DFT results

[r2SCAN] InBNSb (R3m): average volume per atom = 17.3 Å³ per atom
[PBE] rutile vanadium dioxide: average volume per atom = 10.0 Å³ per atom [experimental value: volume 9.77 Å³/atom (diffraction)]
[r2SCAN] HfGeO4 (hafnium germanate) (Cmmm): average volume per atom = 11.0 Å³ per atom [experimental value: HfGeO4 (I41/a): volume 10.34 Å³/atom (diffraction)]
[PET-OMat-S (machine-learned potential)] Li4AsP3Se8 (Cm): average volume per atom = 21.9 Å³ per atom